Simulation summary

Formula, Symmetry, System, expt., Functional, Remark, Result
cubic YPd2Sn, "Fm-3m, cubic", -, -, PBEsol, -, density of electronic states g(E) within roughly 0.2 eV on either side of the Fermi level 0.505 states/eV per atom; average v_F 5.123 10⁵ m/s
Ti2MoPd, P4/mmm, -, -, EAM (force field), without LO-TO splitting, ω_max(Γ) 243 cm-1
triclinic ScO2, "P-1, triclinic", +1% uniaxial strain along [001], -, MACE-MPA-0 (machine-learned potential), -, E(ε) − E(0) 0.290 meV per atom; uniaxial stress σ (positive in tension) 0.834 GPa
cubic Ba2RuInO6, "Fm-3m, cubic", -, Ba2RuInO6 (P-3m1): volume 14.34 Å³/atom (diffraction), PBEsol, not the ground state, cell volume per atom 13.6 A^3/atom